With HSE06, we obtain for hexagonal Ag2La3NiSn3 [P-62m] a V/N of 24.8 Å^3/atom.
With r2SCAN, we obtain for the tetragonal IrTa4 (110) surface [I4/m] (10.1 Å film) a work function of 4.01 eV.
With r2SCAN, we obtain for the rhombohedral CoNiSi3Ta (11-20) surface [R3m] (3.9 Å film) a mean nearest-neighbour (NN) spacing of 2.257 Å, a distance between the top and bottom atomic planes of the slab of 2.042 Å and a minimum nearest-neighbour distance of 2.225 Å.
With r2SCAN, we obtain for the rhombohedral Co2Ni2Pd (10-11) surface [R-3m] (4.4 Å film) a DOS near E_F (about ±0.2 eV) of 0.797 states/eV per atom, an electron spin polarization in an energy window around E_F of -62.67 % and a largest atomic spin magnetic moment of 2.097 Bohr magnetons.
With PET-OMat-S (machine-learned potential), we obtain for tetragonal FeNi [I4_1/amd] a formation energy from the elements of -0.01 eV per atom.
With r2SCAN+rVV10, we obtain for an Ag dopant on a Mg site in tetragonal MgTi2Zr3 [P4/mmm] (1 in 4) a DOS near E_F (about ±0.4 eV) of 1.076 states/eV per atom.
Calculations on a neutral vacancy on the Al sublattice (site 1 of 2) in tetragonal Al2InN4Y [I-4] (40-atom cell, from the pure elements) with HSE06 yield a ΔE_f of 9.43 eV.
With HSE06, we obtain for trigonal Bi3S18SbSi6 [P3] (remark: doubtful: the cell and its end members may not have kept one structure) a mixing energy relative to Bi2Si3S9 and Sb2Si3S9 in the P63/m structure of 1.112 meV atom⁻¹.
Calculations on a neutral Ga-on-Rh antisite in rhombohedral Ga2RhSc4Zn [R-3m] (32-atom cell) with AM05 yield a DOS near E_F (about ±0.4 eV) of 0.570 states/eV per atom.
Calculations on the (010) surface of KSnH [P21/m] (9.2 Å film) with GW (G0W0@r2SCAN) yield a calculated E_g of 1.61 eV.
Calculations on a Pt dopant on a Co site (site 2 of 3) in hexagonal Co7V [P-6m2] (1 in 21) with r2SCAN (remark: doubtful) yield a substitution energy of -0.58 eV.
With r2SCAN, we obtain for monoclinic GaGe2Na5 [P2_1/m] a minimum nearest-neighbour distance of 2.330 Å.
Calculations on the orthorhombic C3MoTi3 (001) surface [Cmcm] (6.4 Å film) with LDA yield a DOS near E_F (about ±0.2 eV) of 0.405 states/eV per atom.
With r2SCAN, we obtain for a F dopant on an O site (site 2 of 6) in orthorhombic La3O12SrTi4 [Pmm2] (1 in 24) a DOS near E_F (about ±0.4 eV) of 0.419 states/eV per atom.
Calculations on the neutral H interstitial in monoclinic BGaInP3 [Cm] (36-atom cell) with PBEsol (remark: doubtful: the moment doesn't fit the electron count, so bands are partly filled on this k-mesh) yield a calculated largest energy gap near the Fermi level of 0.335 eV and a calculated HOMO-LUMO energy gap ΔE_HL of 0.000 eV.
With WC, we obtain for a neutral vacancy on the Te sublattice (site 3 of 3) in tetragonal Pb7SeTe6 [I4/mmm] (28-atom cell, from the pure elements) (remark: doubtful: it includes the strain energy of another functional's geometry) a ΔE_f of 2.10 eV.
With PET-OMat-S (machine-learned potential), we obtain for the (110) surface of Ti2CrZn [P4/mmm] (10.8 Å film) a surface energy per unit area of 2.00 J/m^2.
With AM05, we obtain for N substituting for C (next to 5 Al) in Al4Zr2C5 [R-3m] (1 in 15) a DOS near E_F (about ±0.4 eV) of 0.115 states/eV per atom.
Calculations on the hexagonal CaGe2LaPd4 (11-20) surface [P-6m2] (10.9 Å film) with r2SCAN+SOC yield a DOS near E_F (about ±0.2 eV) of 0.605 states/eV per atom.
With PET-OMat-S (machine-learned potential), we obtain for the tetragonal CaIrNiP2 (100) surface [I-4m2] (5.9 Å film) a surface energy per unit area of 0.89 J/m^2.
Calculations on the monoclinic MoTa3W (010) surface [C2/m] (4.5 Å film) with PBEsol yield a work function of 4.66 eV.
With HSE06, we obtain for a Zn dopant on a Hg site in β-HgS (1 in 16) a calculated largest energy gap near the Fermi level of 0.520 eV and a calculated HOMO-LUMO energy gap ΔE_HL of 0.520 eV. Experimentally, HgS (F-43m) has an optical gap of 0.54 eV (film, absorption edge from transmission and reflection).
Calculations on Bi substituting for Ge in Mg3CuAl3Ge2 [P31m] (1 in 6) with PBEsol yield a DOS near E_F (about ±0.4 eV) of 0.291 states/eV per atom.
With HSEsol, we obtain for a neutral Si-on-Mg antisite in tetragonal AgLaMgSi2 [I-4m2] (25-atom cell) a DOS near E_F (about ±0.4 eV) of 0.344 states/eV per atom.